First-principles data

fluorite-type mercury(II) fluoride | DFT (r2SCAN) | incompressibility 105 GPa; vs observed: bulk modulus 94.4 GPa (powder, high-pressure X-ray diffraction)